Computed values

1. lead manganese chloride (PbMnCl6) (R-3, #148): r2SCAN+U mean atomic volume 25.5 Å³ per atom
2. scandium germanide (Sc5Ge3) (P63/mcm, #193): DFT (r2SCAN) mean atomic volume 20.1 Å³ per atom
3. mercury cobalt manganese selenide (HgCoMn2Se4) (Pmn21, #31): DFT (r2SCAN) mean atomic volume 25.0 Å³ per atom
4. silver chromium selenide (AgCrSe2) (P63mc, #186): DFT (r2SCAN) mean atomic volume 21.2 Å³ per atom; vs expt.: AgCrSe2 (R3m): volume = 20.74 Å³/atom (300 K, diffraction)
5. Cs2NaFe3O6 (C2): DFT (r2SCAN) mean atomic volume 17.2 Å³ per atom
6. NiVF8 (P-1): r2SCAN+U mean atomic volume 13.1 Å³ per atom
7. intermetallic GdPt2Cd5 (Immm, #71): DFT (r2SCAN) mean atomic volume 21.4 Å³ per atom
8. BeO3Si (R-3, #148): DFT (r2SCAN) mean atomic volume 8.0 Å³ per atom
9. NpTc2 (I41/amd): DFT (r2SCAN) mean atomic volume 18.1 Å³ per atom
10. AlPO4 (Cc): DFT-PBE mean atomic volume 16.2 Å³ per atom; vs expt.: AlPO4 (P3121): volume = 12.89 Å³/atom (diffraction)
11. cesium thorium fluoride (Cs2ThF6) (Imm2, #44): hybrid DFT (HSE06) mean atomic volume 24.5 Å³ per atom
12. K2O4S (P63mc, #186): DFT (r2SCAN) mean atomic volume 16.8 Å³ per atom; vs expt.: K2O4S (Pnma): volume = 15.50 Å³/atom (diffraction)